Task: estimate the PET-OMat-S (machine-learned potential) result for Sn2NiAu in P-6m2.
Answer: volume 20.3 Å3/atom

Task: estimate the rev-vdW-DF2 result for a 2D slab of GeSb2Se4 (remark: doubtful).
Answer: ionization potential (IP) 5.81 eV

In the lab, unstrained KO3Br (R3m) shows a volume of 16.95 Å³/atom (diffraction).
Task: estimate the CHGNet 0.3.0 (machine-learned potential) result for KO3Br in R3m (-1% biaxial strain in the (0001) plane).
Answer: volume 18.4 Å3/atom

Q: What does r2SCAN+D3(BJ) give for In3SbTe6 in R3m?
A: The volume is 31.6 Å3/atom.

Task: estimate the PBEsol result for GaScYN3 in Imm2.
Answer: harmonic mean of the directional hole effective masses 0.437 m0

Q: What does PET-OMat-S (machine-learned potential) give for CdCa2Ge in Fmmm (-1% uniaxial strain along [001])?
A: The E(ε) − E(0) is 0.494 meV atom⁻¹ and the axial stress under uniaxial loading (tensile positive) is -0.610 GPa.

Measurements on AlYO3 (perovskite, Pnma) find a density of 5.37 g/cm³ (single crystal).
Task: estimate the PBEsol result for cubic perovskite AlYO3.
Answer: a 3.673 Å, density 5.494 g/cm3, average nearest-neighbor distance ⟨d_NN⟩ 1.988 Å and minimum nearest-neighbour distance for Al 1.836 Å

Q: What does PET-OMat-S (machine-learned potential) give for Ga3Y in Pm-3m (on the lattice of YAl3)?
A: The longitudinal wave velocity of the polycrystalline aggregate is 4.172 km s⁻¹, the transverse sound velocity v_t of the polycrystalline aggregate is 2.333 km s⁻¹ and the elastic Debye temperature θ_D is 287.8 K.